crystal; space group; system; expt.; theory; remark; result
PbSi4C5; P3m1; -; -; PET-OMat-S (machine-learned potential); -; formation energy 0.3 eV per atom
InAlO3; Pm-3m; P = 4 GPa; -; LDA; -; average DOS within approximately ±0.2 eV of the Fermi level 0.244 states/eV per atom
NiAgCu2; R3m; -; -; PBE; -; "lattice constant a 2.675 Å; c 25.65 Å; density 9.203 g/cm3; avg. NN distance r_NN 2.558 Å; shortest Ag–X distance (X in the first shell) 2.675 Å; longest Ag bond length in the first coordination shell 2.773 Å"
RbBr; Pm-3m; (001) biaxial strain, ε = -1%; unstrained RbBr (NaCl structure, Fm-3m): band gap = 7.2 eV; r2SCAN; -; calculated E_g (direct) 5.333 eV
SnSi2; P3m1; -; -; MACE-MPA-0 (machine-learned potential); -; mean atomic volume 25 Å3/atom
GaNbO4; I-4m2; -; -; PBE; -; harmonic mean of the directional hole effective masses 1.311 m_0
MoN; P63/mmc; -; MoN (P63mc): volume = 10.01 Å³/atom (diffraction); PET-OMAD-S (machine-learned potential); -; mean atomic volume 10 Å3/atom
Fe2Co2PtNi3; Pmm2; [100] axis strained uniaxially by -0.8%; -; SevenNet-0 (machine-learned potential); -; mean atomic volume 12 Å3/atom
GaAl6P7; R3m; lattice parameters set to GaAl6As7 values; -; PBE; -; harmonic mean of the directional hole effective masses 0.301 m_0
AgCuAl2; Cm; +1.6% strain along the [001] axis, no transverse cell relaxation; -; PBE; -; "average DOS within approximately ±0.2 eV of the Fermi level 0.336 states/eV per atom; avg. Fermi velocity v_F 9.819 10⁵ m/s; ΔE vs. the undeformed cell 1.920 meV/atom; σ_uniaxial (tensile > 0) 2.401 GPa"
In2PAs; P-4m2; -; -; PBEsol; -; "stiffness matrix element C44 38.59 GPa; isotropic Poisson ratio (VRH) 0.293; theoretical Vickers hardness (H_v, empirical model) 4.386 GPa; longitudinal sound velocity v_l (polycrystalline) 4.365 km s⁻¹; polycrystalline transverse sound velocity 2.363 km s⁻¹; Debye temperature from elastic constants 262.4 K"
LuYAl2O6; R32; -; -; HSE06@PBE; -; calculated energy band gap 7.3 eV
WHfS3Te; P3m1; P = 0.5 GPa; -; LDA; -; average DOS within approximately ±0.2 eV of the Fermi level 0.420 states/eV per atom
MgCdZn4O6; P2/m; -; -; MACE-MPA-0 (machine-learned potential); -; lowest q = 0 optical phonon frequency ν_opt (minus sign if imaginary) 91.15 cm^-1
ordered TiGe0.5Si1.5; C2; -; -; PBEsol; -; "lattice constant a 4.816 Å; b 8.270 Å; c 4.914 Å; density 4.918 g/cm3; avg. NN distance r_NN 2.547 Å; lattice angle β of the conventional cell 119.3 °"
AlPO4; I-4; (001) biaxial strain, ε = -2.25%; -; r2SCAN; -; lowest q = 0 optical phonon frequency ν_opt (minus sign if imaginary) 140.1 cm^-1
CoPt2NiSi2; R3m; P = 12 GPa; -; r2SCAN; -; mean atomic volume 13 Å3/atom
ordered Ga0.5Al0.5P; Cm; -; -; PBEsol; -; mean atomic volume 20 Å3/atom
ZnHgSSe; P3m1; P = 1.5 GPa; -; GLLB-SC; -; harmonic mean of the directional hole effective masses 0.223 m_0
CsVBr3; P6_3/mmc; ferromagnetic order; CsVBr3 (P63/mmc): a = 7.57, c = 6.32 Å (diffraction); PBEsol; -; "lattice constant a 7.445 Å; c 6.384 Å; density 4.591 g/cm3; avg. NN distance r_NN 2.825 Å"
Y3O4Cl; P4/mmm; -; -; PBEsol; -; electron effective mass 0.50 m_0
SiSn; Cm; -; -; PET-OMAD-S (machine-learned potential); -; mean atomic volume 27 Å3/atom
TaNbW2Se8; P-6m2; [11-20] axis strained uniaxially by -1%; -; r2SCAN+D3(BJ); -; "average DOS within approximately ±0.4 eV of the Fermi level 0.353 states/eV per atom; ΔE vs. the undeformed cell 1.200 meV/atom; σ_uniaxial (tensile > 0) -1.727 GPa"
PtAu4; Im-3m; lattice parameters set to PtHg4 values; -; PBEsol; -; "avg. NN distance r_NN 2.704 Å; avg. NN distance at the Au site (2 neighbors) 2.704 Å"
HgCdSTe; R3m; (10-10) biaxial strain, ε = -1.5%; -; LDA; -; calculated energy band gap 0.0 eV
AgIn; P-6m2; [11-20] axis strained uniaxially by +2%; -; MS2; -; calculated energy band gap 0.0 eV
β-SiBr4; -; [001] axis strained uniaxially by -1.5%; -; rev-vdW-DF2; -; calculated energy band gap 3.8 eV
4H-SiC; -; -; SiC (3C, F-43m): smallest direct gap = 6.0 eV (298 K); LDA; -; calculated E_g (direct) 3.295 eV
VMo3N4; P-3m1; -; -; MACE-MPA-0 (machine-learned potential); without LO-TO splitting; top zone-centre optical mode 601 cm^-1
ZnMnAs; P4/nmm; -; -; SevenNet-l3i5 (machine-learned potential); -; mean atomic volume 16 Å3/atom
Pb3WO5BrCl; Cmcm; -3% biaxial (010) strain at constant perpendicular cell length; -; r2SCAN; -; "harmonic mean of the directional hole effective masses 0.748 m_0; average in-plane stress (tensile positive) -5.204 GPa"
HfSSe; P3m1; +1% biaxial (0001) strain at constant perpendicular cell length; -; GW (G0W0 from LDA); -; calculated E_g (direct) 2.384 eV